{"compound": "K₂HgTe₂", "space_group": "Ibam", "method": "r²SCAN+rVV10", "calculated widest gap near the Fermi level [eV]": 1.393, "calculated gap between filled and empty levels [eV]": 1.393}
{"compound": "LaZnSbS", "space_group": "R-3m", "method": "HSE06", "calculated widest gap near the Fermi level [eV]": 0.327, "calculated gap between filled and empty levels [eV]": 0.327}
{"compound": "β-V₂O₅", "space_group": "P2₁/m", "system": "substitutional potassium on the vanadium site (9-fold site), site fraction 1/8", "method": "DD-RSH-CAM", "remark": "doubtful", "calculated widest gap near the Fermi level [eV]": 1.511, "experiment": "undoped V2O5 (orthorhombic layered (Pmmn)): optical gap 2.3 eV (single crystal, 300 K, transmission EELS)"}
{"compound": "orthorhombic MgSiN₂", "system": "substitutional cobalt on the silicon site, site fraction 1/8", "method": "M06-SX", "remark": "doubtful: the run may have ended in a false, metastable or unconverged electronic or spin state", "calculated widest gap near the Fermi level [eV]": 1.729, "calculated gap between filled and empty levels [eV]": 1.300, "net spin moment of the cell [μB]": 3, "largest spin moment on one atom [μB]": 2.539, "experiment": "undoped MgSiN2 (wurtzite-type superstructure, orthorhombic, Pna21): band gap 5.6 eV (powder, X-ray absorption and emission spectroscopy)"}
{"compound": "RbSO₄F", "space_group": "P-1", "system": "substitutional phosphorus on the sulfur site, x_P = 25%", "method": "HSE06", "remark": "doubtful: the cell isn't fully relaxed", "calculated widest gap near the Fermi level [eV]": 3.498, "calculated gap between filled and empty levels [eV]": 2.210, "net spin moment of the cell [μB]": 1, "largest spin moment on one atom [μB]": 0.408}
{"compound": "SrMoF₆", "space_group": "P312", "method": "LC-ωPBE", "remark": "doubtful", "calculated widest gap near the Fermi level [eV]": 8.566}
{"compound": "Ca₂IrNiO₆", "space_group": "C2/m", "method": "HSE06", "calculated widest gap near the Fermi level [eV]": 1.340, "calculated gap between filled and empty levels [eV]": 1.340, "largest spin moment on one atom [μB]": 1.781}
{"compound": "Ba₂Se₃S", "space_group": "P1", "system": "neutral vacant barium site (site 2 of 2), 36-atom host supercell", "method": "HSE06", "calculated widest gap near the Fermi level [eV]": 1.609, "calculated gap between filled and empty levels [eV]": 0.000}
{"compound": "InAlPAs", "space_group": "P1", "method": "PBEsol", "calculated widest gap near the Fermi level [eV]": 1.046, "calculated gap between filled and empty levels [eV]": 1.046}
{"compound": "Cu2CdSnTe4", "space_group": "I-42m", "system": "N substituting for Te, 1 in 16", "method": "HSE06", "calculated widest gap near the Fermi level [eV]": 0.596, "calculated gap between filled and empty levels [eV]": 0.000}
{"compound": "In₄GaAl₂P₇", "space_group": "Imm2", "system": "neutral vacant aluminum site (site 1 of 2), 28-atom host supercell", "method": "DD-r²SCANH", "remark": "doubtful", "calculated widest gap near the Fermi level [eV]": 0.510, "net spin moment of the cell [μB]": 0.500, "largest spin moment on one atom [μB]": 0.103}
{"compound": "Li₄CuCl₅", "space_group": "R3m", "system": "neutral vacant chlorine site (site 4 of 5), 40-atom host supercell", "method": "HSE06", "remark": "doubtful", "calculated widest gap near the Fermi level [eV]": 1.532}
{"compound": "In2PAs", "space_group": "Pca21", "system": "neutral P vacancy, 32-atom cell", "method": "HSE06", "calculated widest gap near the Fermi level [eV]": 0.272, "calculated gap between filled and empty levels [eV]": 0.000}
{"compound": "BiGaO₃", "space_group": "P2₁/c", "system": "neutral vacant gallium site, 40-atom host supercell", "method": "PBEsol", "calculated widest gap near the Fermi level [eV]": 1.783, "calculated gap between filled and empty levels [eV]": 0.069}
{"compound": "Ni₃Se₄O₁₀Cl₂", "space_group": "C2/m", "method": "PBEsol", "remark": "not the ground state", "calculated widest gap near the Fermi level [eV]": 0.943, "calculated gap between filled and empty levels [eV]": 0.943}
{"compound": "ThNF", "space_group": "R-3m", "method": "AM05", "calculated widest gap near the Fermi level [eV]": 2.225, "calculated gap between filled and empty levels [eV]": 2.225, "experiment": "band gap 3.0 eV (approximate experimental value)"}